Simulation summary

1. SrZrBi2(11-20) (R-3m), slab thickness = 4.3 Å: PET-OMat-S (machine-learned potential) surface energy 0.47 J/m2
2. La2SbBi(11-20) (R-3m), slab thickness = 4.6 Å: PBEsol electron affinity 3.19 eV
3. cubic spinel Ge2SiN4: HSE06@PBE calculated widest gap near the Fermi level 2.940 eV, calculated gap between filled and empty levels 2.940 eV
4. sodium zinc antimonide(100) (P4/nmm), slab thickness = 6.7 Å: PBE surface energy 0.37 J/m2
5. Y3Ag3PbSi2 (P-6): PET-MAD-S 1.6 (machine-learned potential) volume 21.5 Å³/atom
6. Hf5GeN8 (R-3m): GLLB-SC hole mass (harmonic mean over directions) 0.802 m_e
7. GaAl5As5P (Cm): r2SCAN (remark: doubtful: it includes the strain energy of another functional's geometry) energy of mixing from GaAl5As6 and GaAl5P6 in the C2/m structure 1.714 meV/atom
8. Li4CaPbTa4O14 (Cmmm): PBEsol hole mass (harmonic mean over directions) 1.028 m_e
9. Ba2SrCaTi4O12 (I4/mmm): rigid-ion Morse (force field) bulk modulus 167 GPa
10. bismuth chromite (R32): LAK largest spin moment on one atom 2.900 μB; vs measured: BiCrO3 (monoclinic distorted perovskite, C2/c): ordered moment = 2.55 μB (powder, for Cr, neutron diffraction)
11. TiNbCu2(110) (P4mm), slab thickness = 4.4 Å: PBEsol density of states within about 0.2 eV of the Fermi level 1.184 states/eV per atom
12. La9Pd2Pt4 (P1): r2SCAN density of states within about 0.4 eV of the Fermi level 0.936 states/eV per atom, energy of mixing from La3Pt2 and La3Pd2 in the R-3 structure -2.277 meV/atom